Formula & Space group & Case & Functional & V/N [Å³/atom] & expt. \\
\hline
Rb₄Pd₃Ni₃S₈ & No. 5 & +2% biaxial strain in the (001) plane & r²SCAN & 24 & - \\
NbTi₂W₃N₆ & No. 156 & - & GGA-PBEsol & 10 & - \\
Ge3Si5 & P3m1 & -1.5% biaxial strain in the (0001) plane & Tersoff (force field) & 20 & - \\
ordered Cd₀.₂Zn₀.₈Se & No. 119 & +2.4% biaxial strain in the (001) plane & Stillinger-Weber (force field) & 24 & - \\
Ba₂Zn₃As₂O₂ & No. 139 & -1.5% biaxial strain in the (100) plane & PBEsol+D3 & 18 & - \\
Na₂NiTiO₄ & No. 10 & - & CHGNet 0.3.0 (machine-learned potential) & 11 & - \\
cesium chloride (CsCl) & No. 221 & -1.5% biaxial strain in the (110) plane & LDA & 31 & unstrained CsCl (Pm-3m): volume = 35.04 Å³/atom (diffraction) \\
SiC & P63/mmc & - & LDA & 16 & SiC (R3m): volume = 10.35 Å³/atom (diffraction) \\